DFT results

According to MACE-MPA-0 (machine-learned potential), rhombohedral MnSnSe3 (R3, rhombohedral) (-2% uniaxial strain along [0001]) has a strain-induced change in total energy of 1.422 meV atom⁻¹ and a σ_uniaxial (tensile > 0) of -0.907 GPa.
According to PBE, spinel Co3S4 (+1.5% biaxial strain in the (001) plane) has a V/N of 14.6 Å³/atom. When unstrained Co3S4 (Fd-3m) is measured, the volume is 14.91 Å³/atom (diffraction).
According to PBEsol, monoclinic ordered In0.6Ga0.2Al0.2As (Cm, monoclinic) (remark: doubtful: it includes the strain energy of another functional's geometry) has a formation enthalpy of -0.25 eV/atom.
According to rigid-ion Morse (force field), tetragonal Sr2MgSn2O7 (P-421m, tetragonal) has a V/N of 17.6 Å³/atom.